Computed values

Task: estimate the DFT-LDA result for a 2D slab of indium monoselenide.
Answer: conduction-band effective mass 0.17 m₀

Task: estimate the r2SCAN meta-GGA result for cubic lanthanum arsenide (Fm-3m) (constrained to the LaP lattice) (remark: doubtful).
Answer: average DOS within approximately ±0.2 eV of the Fermi level 0.072 states/eV per atom

Task: estimate the GGA-PBE result for L12 Mg3Sn.
Answer: polycrystalline Poisson's ratio ν (Hill average) 0.272, polycrystalline P-wave velocity 4.579 km/s, vt (polycrystal) 2.564 km/s and θD from the mean sound velocity 300.6 K

Task: estimate the GGA-PBEsol result for orthorhombic Sn3SiGe2 (Imm2) (under biaxial strain of +2% in the (001) plane).
Answer: d_max from Si to its first coordination shell 2.621 Å and ε⊥ (normal to the (001) plane) -1.928 %

Q: What does MACE-MPA-0 (machine-learned potential) give for Pt2MnGa (Fm-3m) (on the lattice of Co2MnGa)?
A: The single-crystal elastic constant C11 is 386.2 GPa, the single-crystal elastic constant C12 is 476.1 GPa and the single-crystal elastic constant C44 is 209.4 GPa.

Q: What does GGA-PBE give for InGa2BN4 (Cm)?
A: The unit cell dimension a is 11.39 Å, the cell parameter along the b axis is 3.153 Å, the unit-cell parameter c is 5.534 Å, the ρ is 5.986 g/cm^3, the mean nearest-neighbour distance is 1.793 Å and the β (conventional cell) is 116.3 degrees.

Q: What does PET-OMat-S (machine-learned potential) give for FeCoO2 (P4/mmm) (+0.75% biaxial strain in the (001) plane) (remark: not the ground state)?
A: The strain-induced change in total energy is 0.481 meV atom⁻¹ and the mean in-plane stress σ∥ (positive = tensile) is 1.004 GPa.

Q: What does GGA-PBE give for rhombohedral SrCaPt3O8 (R3m) (-2.4% [11-20] uniaxial strain, lateral dimensions fixed)?
A: The mean nearest-neighbour distance is 2.081 Å, the distance from strontium to the closest atom in its first coordination shell is 2.368 Å and the d_max from Sr to its first coordination shell is 2.526 Å.

Q: What does DFT-LDA give for hexagonal RuNbS4 (P-6m2)?
A: The average volume per atom is 17.3 Å³ per atom.

As measured, BaBiO2Cl (Cmcm) has a band gap of 3.71 eV (powder, UV-vis diffuse reflectance).
Q: What does DFT-LDA give for orthorhombic BaBiO2Cl (Cmcm)?
A: The calculated VBM–CBM gap is 3.27 eV.

Q: What does MACE-MPA-0 (machine-learned potential) give for tetragonal In2AlN3 (I-4m2) (constrained to the Ga2AlN3 lattice)?
A: The arithmetic mean of the Voigt and Reuss shear moduli is 30.10 GPa, the VRH Young's modulus is 87.61 GPa, the single-crystal elastic constant C11 is 424.2 GPa, the single-crystal elastic constant C12 is 226.9 GPa, the single-crystal elastic constant C13 is 327.0 GPa and the single-crystal elastic constant C33 is 348.4 GPa.

Q: What does HSE06 hybrid DFT give for tetragonal Sr2SnZrO6 (P4/mmm)?
A: The calculated direct gap Eg,dir is 4.441 eV.

Q: What does HSE06 hybrid DFT give for thortveitite-type yttrium pyrosilicate?
A: The calculated direct gap Eg,dir is 6.532 eV.

Q: What does GGA-PBEsol give for orthorhombic Fe2Ga (Cmmm) (under 3 GPa)?
A: The d_max from Ga to its first coordination shell is 2.635 Å and the volume strain εV is -1.701 %.

Task: estimate the PBEsol+D3 result for trigonal PbCdI4 (P3m1).
Answer: conduction-band effective mass 0.43 m₀

Task: estimate the r2SCAN meta-GGA result for orthorhombic MnFeCo2Ni4 (Pmm2) (uniaxial strain ∥ [100]: -2%).
Answer: net magnetization 1.61 μ_B/atom

In experiments on unstrained LaRu3Si2 (phase not stated), the band gap is 0 eV (a metal, no gap).
Task: estimate the DFT-LDA result for hexagonal LaRu3Si2 (P6/mmm) (under biaxial strain of +1.2% in the (0001) plane).
Answer: calculated VBM–CBM gap 0.00 eV

Q: What does HSE06@PBE give for hexagonal InAlO3 (P6_3/mmc)?
A: The calculated VBM–CBM gap is 3.99 eV.

Q: What does GGA-PBE give for cubic Ba2BiTaO6 (Fm-3m) (+2% uniaxial strain along [111])?
A: The average volume per atom is 16.6 Å³ per atom.

Q: What does r2SCAN meta-GGA give for monoclinic In4Sb3I3 (P2/m) (under biaxial strain of -1.5% in the (001) plane) (remark: doubtful: it includes the strain energy of another functional's geometry)?
A: The strain-induced change in total energy is 9.416 meV atom⁻¹.

Task: estimate the r2SCAN meta-GGA result for LiAlO2 (P41212) (+1.6% biaxial strain in the (001) plane, other dimensions held).
Answer: conduction-band effective mass 0.48 m₀

Q: What does GGA-PBEsol give for rhombohedral Mo2CrN3 (R-3)?
A: The net magnetization is 0.07 μ_B/atom.

Task: estimate the r2SCAN meta-GGA result for orthorhombic Li2VOF4 (Cmcm).
Answer: largest on-site spin moment 1.030 Bohr magnetons

Task: estimate the DFT-LDA result for monoclinic ordered Sn0.5Ge0.5S0.25Se0.75 (Pm) (remark: without LO-TO splitting).
Answer: maximum zone-center phonon frequency (no LO-TO splitting) 241 cm⁻¹